{"formula": "BaV₂O₆·H₂O", "sg": "#19", "xc": "r²SCAN", "cell volume per atom [Å^3/atom]": 13.7}
{"formula": "NaSmP2S6", "sg": "P21/c", "case": "on the r2SCAN structure", "xc": "DD-r2SCANH", "remark": "4f levels left out", "computed band gap E_g [eV]": 4.36}
{"formula": "MgCu2-type ZrZn₂", "measured": "Debye temperature 327 K (cubic Laves phase, MgCu2 type, polycrystal, calorimetric, at 0 K, zero field)", "xc": "BEEF-vdW", "P-wave velocity [km/s]": 5.00, "transverse sound velocity [km/s]": 2.89, "Debye characteristic temperature [K]": 371}
{"formula": "K₂SO₄", "sg": "#62", "measured": "shear modulus 17.4 GPa, Young's modulus 44.1 GPa, Poisson's ratio 0.27", "xc": "revTPSS", "G_iso [GPa]": 13.5, "effective isotropic Young modulus Y [GPa]": 34.5, "polycrystalline Poisson's ratio ν": 0.278, "C11 [GPa]": 45.9, "C12 [GPa]": 17.8, "C13 [GPa]": 16.4}
{"formula": "beta-Nb₃Br₈", "xc": "B3LYP", "remark": "it relaxed far from the starting structure; in its own antiferromagnetic order", "magnetic moment per atom [μB/atom]": 0.00}
{"formula": "Li₂GeO₃", "sg": "#36", "measured": "refractive index 1.73 (orthorhombic, at 589 nm)", "xc": "r2SCAN0", "remark": "of the electrons alone, at long wavelengths", "RI": 1.64, "birefringence": 0.0277}
{"formula": "Pd₂Al", "sg": "#62", "xc": "MS2", "a [Å]": 5.387, "cell parameter along the b axis [Å]": 4.051, "c [Å]": 7.789}
{"formula": "Au2HfAl", "sg": "Fm-3m", "xc": "OFR2", "cell volume per atom [Å^3/atom]": 17.5}
{"formula": "Sr(NO3)2", "sg": "Pa-3", "measured": "bulk modulus 33.7 GPa (at 293 K)", "xc": "SCAN", "bulk elastic modulus [GPa]": 40}
{"formula": "Al2SiO4(OH)2", "sg": "Pnma", "xc": "HSE06", "a [Å]": 8.951, "cell parameter along the b axis [Å]": 8.538, "c [Å]": 4.672}
{"formula": "CsCl-type ZrIr", "xc": "LDA", "Ir spin moment [Bohr magnetons]": 0.00}
{"formula": "Ag₂MoI₄O₁₄", "sg": "#15", "xc": "vdW-DF2", "computed band gap E_g [eV]": 1.66}
{"formula": "ScAlO₃ perovskite", "sg": "#62", "measured": "a = 5.232, b = 7.204, c = 4.937 Å (diffraction, on the paper's own axes)", "xc": "revPBE+D3", "a [Å]": 5.229, "cell parameter along the b axis [Å]": 7.221, "c [Å]": 4.929}
{"formula": "Fe₂B₂O₅", "sg": "#2", "measured": "a = 3.231, b = 6.157, c = 9.355 Å (single crystal, single-crystal diffraction, on the paper's own axes)", "xc": "r2SCANh", "a [Å]": 3.255, "cell parameter along the b axis [Å]": 6.109, "c [Å]": 9.317, "α [°]": 104.16, "angle β between lattice vectors a and c [°]": 90.53, "angle between the a and b axes [°]": 91.75}
{"formula": "cubic CsSnCl3", "sg": "Pm-3m", "measured": "band gap 2.83 eV (cubic perovskite, powder, 300 K, UV-visible diffuse reflectance)", "xc": "HSEsol", "computed direct gap E_g^dir [eV]": 1.06}
{"formula": "wolframite-type MnMoO₄", "sg": "#13", "xc": "RPBE", "a [Å]": 4.826, "cell parameter along the b axis [Å]": 5.935, "c [Å]": 4.997, "angle β between lattice vectors a and c [°]": 90.89}
{"formula": "KBH₄", "sg": "#137", "measured": "KBH4 (crystalline, Fm-3m): formation enthalpy -228.8 kJ/mol, or -0.3953 eV/atom (powder, 298.15 K)", "xc": "PBE", "ΔH_f [eV per atom]": -0.40}
{"formula": "coloradoite (HgTe)", "measured": "shear modulus 14.6 GPa (290 K, Hill average from single-crystal stiffnesses), Young's modulus 39.4 GPa (290 K, Hill average from single-crystal stiffnesses), Poisson's ratio 0.35 (290 K, Hill average from single-crystal stiffnesses), C11 54.8 GPa (zincblende, 290 K), C12 36.6 GPa (cubic)", "xc": "PBE+D3", "G_iso [GPa]": 12.3, "effective isotropic Young modulus Y [GPa]": 33.6, "polycrystalline Poisson's ratio ν": 0.359, "C11 [GPa]": 48.6, "C12 [GPa]": 35.4, "C13 [GPa]": 35.4}
{"formula": "HgCl₂", "sg": "#62", "case": "cell and ions relaxed in r2SCAN+rVV10", "measured": "band gap 4.4 eV", "xc": "r2SCANh", "computed direct gap E_g^dir [eV]": 3.96}
{"formula": "chalcopyrite AgInS₂", "sg": "#122", "measured": "a = 5.829 Å", "xc": "revPBE+D3", "a [Å]": 5.857, "c [Å]": 11.211}
{"formula": "Cs2ZnGe3Se8", "sg": "P212121", "xc": "MS2", "ΔH_f [eV per atom]": -0.70}
{"formula": "CeCu₂Si₂", "sg": "#139", "xc": "HSEsol", "ΔH_f [eV per atom]": -0.70}
{"formula": "paraelectric SbSI", "measured": "optical gap 1.95 eV (paraelectric, 300 K, optical absorption edge)", "xc": "rev-vdW-DF2", "computed band gap E_g [eV]": 1.51}
{"formula": "PbCu2O2", "sg": "C2/c", "measured": "volume 15.08 Å³/atom (diffraction)", "xc": "r²SCAN", "cell volume per atom [Å^3/atom]": 15.1}